Computed values

## silver gallium telluride (space group I-42d, no. 122), under 2 GPa
HSE06 results
volume per atom: 30 A^3/atom
expt.: AgGaTe2 (I-42d) at ambient pressure: volume = 29.51 Å³/atom (diffraction)

## Ga$_8$TeSe$_4$S$_3$ (space group P3m1, no. 156), (0001)-plane biaxial strain: -2.4%
r2SCAN+D3(BJ) results
volume per atom: 23 A^3/atom